First-principles data

When IrBiTe [Pca21] is calculated with r2SCAN0, the theoretical minimum vertical band gap is 1.701 eV.

When BeZnS₂ [Pmc2₁] is calculated with HSE06, the theoretical minimum vertical band gap is 4.482 eV and the hole conductivity effective mass (directional harmonic mean) is 0.581 mₑ.

We ran HSEsol on InS [R3m] (biaxially strained by -2.4% in the (0001) plane) and found that its theoretical minimum vertical band gap is 2.039 eV. Experiment gives unstrained InS (Pnnm) a smallest direct gap of 2.45 eV (single crystal, 290 K, electroreflectance).

When In2Sc2AlN5 [R3m] (on the lattice of Y2Sc2AlN5) is calculated with HSE06, the theoretical minimum vertical band gap is 2.458 eV.

When Sc₄Ga₃N₇ [Immm] is calculated with HISS, the theoretical minimum vertical band gap is 2.975 eV.

We ran AK13 on Ga2InAs3 [P3m1] and found that its theoretical minimum vertical band gap is 0.712 eV.

We ran WC on beta-KrF₂ (at p = 1.5 GPa) and found that its theoretical minimum vertical band gap is 2.932 eV.

When chalcopyrite ZnSiP2 [I-42d] (-1% biaxial strain in the (100) plane) is calculated with r²SCAN, the theoretical minimum vertical band gap is 1.468 eV. Experiment gives unstrained ZnSiP2 (chalcopyrite, I-42d) a smallest direct gap of 2.96 eV (298 K, at Gamma).

When Zr₄Se₇S [Cm] is calculated with r2SCAN+rVV10, the theoretical minimum vertical band gap is 0.773 eV.

We ran HSE12s on Cd₅ZnSSe₅ [R3] (biaxially strained by +1% in the (0001) plane) and found that its theoretical minimum vertical band gap is 1.840 eV, its E(ε) − E(0) is 1.592 meV per atom and its average in-plane stress (σxx + σyy)/2 (tensile > 0) is 0.929 GPa.

When WO₃ [Pm3̄m] (biaxially strained by +1.2% in the (111) plane) is calculated with PBEsol+SOC, the theoretical minimum vertical band gap is 1.307 eV. As measured, unstrained WO3 (P21/c) has a smallest direct gap of 3.5 eV (direct optical gap, photoelectrochemical).

We ran GGA-PBEsol on Fr2KScI6 [Fm-3m] and found that its theoretical minimum vertical band gap is 2.373 eV.

When Ga₂PbBr₆ [R3] (biaxially strained by -4.5% in the (0001) plane) is calculated with HSE06+D3, the theoretical minimum vertical band gap is 3.691 eV, the E(ε) − E(0) is 11.54 meV per atom and the average in-plane stress (σxx + σyy)/2 (tensile > 0) is -1.230 GPa.

We ran r2SCAN+D4 on Cd₅ZnSeS₃Te₂ [Cm] (-3% biaxial strain in (010), no Poisson relaxation) and found that its theoretical minimum vertical band gap is 1.191 eV.

When Cs₂KAc₃Te₆ [C2/m] is calculated with HISS, the theoretical minimum vertical band gap is 3.019 eV.

We ran GW (G0W0 from HSE06) on Tl₂CdGeS₄ [I4̄2m] and found that its theoretical minimum vertical band gap is 2.049 eV.